Calculated properties

crystal & space group & theory & remark & result & observed \\
\hline
CdPt$_2$CaNa & Pmmn & r2SCAN & - & heat of formation -0.63 eV/atom & - \\
iron iodate (Fe(IO$_3$)$_3$) & P6$_3$ & r2SCAN+rVV10 & - & maximum local magnetic moment 3.92 Bohr magnetons; spontaneous magnetization 0.00 T; min(E$_{non}$-FM) − E$_{FM}$ -11 meV per magnetic atom & ordered moment = 4.08 μB (for Fe, 1.6 K, neutron powder diffraction) \\
FeLi$_3$O$_4$ & I-42m & r2SCAN+U & - & calculated energy band gap 0.51 eV & - \\
MgMn2B2 & P4/mbm & r2SCAN & - & mean atomic volume 10.5 Å^3/atom & - \\
TaCuRb$_2$S$_4$ & Fddd & r2SCAN+rVV10 & - & density ρ 4.11 g/cm^3; energy relative to the most stable decomposition products -13 meV atom⁻¹; E$_{coh}$ 4.58 eV/atom & - \\
FeMnBa$_2$O$_6$ & R-3m & PBE+U & - & heat of formation -2.29 eV/atom & - \\
CoCaF$_4$ & C2/c & r2SCAN+U & - & mean atomic volume 12.4 Å^3/atom & - \\
KLiWO4 & P63 & r2SCAN & - & density ρ 4.00 g/cm^3; energy relative to the most stable decomposition products 14 meV atom⁻¹; E$_{coh}$ 5.50 eV/atom & - \\
Sn$_2$Au$_3$Rb & P-1 & r2SCAN & - & density ρ 8.75 g/cm^3; E$_{coh}$ 3.15 eV/atom; total DOS at the Fermi energy 0.34 per eV per atom & - \\
PtBaNaP & Pnma & PBE & - & density ρ 6.64 g/cm^3; energy relative to the most stable decomposition products 65 meV atom⁻¹; E$_{coh}$ 3.77 eV/atom; total DOS at the Fermi energy 0.10 per eV per atom & - \\
BeZn$_2$O$_3$ & Cmc2$_1$ & PBE & - & magnetic moment 0.00 μB/atom & - \\
K2S2O7 & Cm & HSE06 & - & calculated energy band gap 7.07 eV & - \\
Ho5Tl3 & C2/c & r2SCAN & 4f moments left out & magnetic moment 0.00 μB/atom & - \\
alpha-SnS & Pnma & r2SCAN & - & mean atomic volume 25.5 Å^3/atom & volume = 24.31 Å³/atom (diffraction) \\
KMoSe2 & Fd-3m & PBE & - & maximum local magnetic moment 2.11 Bohr magnetons; spontaneous magnetization 0.00 T; min(E$_{non}$-FM) − E$_{FM}$ -14 meV per magnetic atom & - \\
Pb$_5$O$_4$S & P2$_1$/m & r2SCAN+rVV10 & - & mean atomic volume 21.1 Å^3/atom & - \\